GGA-PBEsol predicts that MnB2GeO6 (R-3, No. 148) (spin polarization neglected) has an energy relative to the FM-initialized state of 1991 meV per Mn atom. r²SCAN predicts that Cu2InBSe4 (Aem2) has a strong-absorption onset (α = 10 μm⁻¹) of 1.550 eV, a reflectivity at 589 nm of 32.56 %, a refractive index at 589 nm of 3.001, an extinction coefficient at 589 nm of 1.338, a refractive index at 193 nm of 2.101 and an extinction coefficient at 193 nm of 1.858. SCAN gives CsKS (Pnma) (remark: doubtful) a hole eff. mass (directional harmonic avg.) of 1.879 m_0. MACE-MPA-0 (machine-learned potential) predicts that Hf8NiPd (P4/mmm, No. 123) ([110] axis strained uniaxially by +1%) has a strain energy Es of 0.512 meV atom⁻¹ and a σ_uniaxial (tensile > 0) of 0.825 GPa. TASK predicts that SiCl3 (R-3, No. 148) has a computed Eg (direct) of 6.649 eV. LAK predicts that K2SiBr6 (I4/m, No. 87) (remark: doubtful) has a hole eff. mass (directional harmonic avg.) of 1.320 m_0. PET-MAD-S 1.6 (machine-learned potential) predicts that Ge6Si3C (R3m, No. 160) has an arithmetic mean of the Voigt and Reuss shear moduli of 50.78 GPa, a polycrystalline Young's modulus (Hill) of 126.8 GPa, a stiffness matrix element C11 of 152.6 GPa, a stiffness matrix element C12 of 51.35 GPa, a stiffness matrix element C13 of 41.70 GPa and a stiffness matrix element C33 of 183.0 GPa. r2SCAN+D3(BJ) predicts that AsO2 (C2/m, No. 12) has a CBM effective mass of 0.80 m_0. LDA gives Ca5B3O9F (Cm, No. 8) ([100], [010] shear strain component = +6.75%) a computed E_gap of 4.2 eV. LDA (VWN) gives ordered Nb3Al0.5In0.5 (Pm-3, No. 200) a mean density of states in a window of roughly ±0.2 eV centred on EF of 1.426 states/eV per atom. PBE0-1/3 predicts that PbSnO3 (R-3, No. 148) has a computed E_gap of 5.5 eV. Measurements on PbSnO3 (Fd-3m) find a band gap of 2.8 eV (powder, UV-vis diffuse reflectance). GGA-PBEsol gives MgHg2Be2Te5 (R3m) a volume of 29 Å³/atom. r²SCAN gives Zr3TaNb8 (R3m, No. 160) (+1% (10-10) biaxial strain) a unit cell dimension a of 5.463 Å, a lattice parameter c of 27.32 Å, a density of 8.355 g cm⁻³, a mean nearest-neighbour distance of 2.879 Å, a minimum first-shell distance around Zr of 3.180 Å and a maximum distance from Zr to its first-shell neighbors of 3.455 Å. HSE predicts that MnPd2Al4 (R-3m) (spins alternating (0001) planes) has a computed E_gap of 0.0 eV. GW (G0W0@PBEsol) gives SrSc2TiO6 (P4/mmm, No. 123) (using the SrSc2HfO6 cell parameters) a computed E_gap of 0.9 eV. LDA gives chalcopyrite AgGaS2 (I-42d) a stiffness matrix element C13 of 67.82 GPa, a stiffness matrix element C33 of 87.98 GPa, a stiffness matrix element C44 of 24.17 GPa, a Hill-averaged Poisson ratio of 0.379, a longitudinal wave speed cL in a polycrystal of 4.648 km/s and a polycrystalline transverse sound velocity of 2.051 km/s. When AgGaS2 (I-42d) is measured, the C13 is 59.2 GPa (chalcopyrite, Brillouin scattering), the C33 is 75.8 GPa (chalcopyrite, Brillouin scattering), the C44 is 24.9 GPa (average of published measurements) and the Poisson's ratio is 0.37.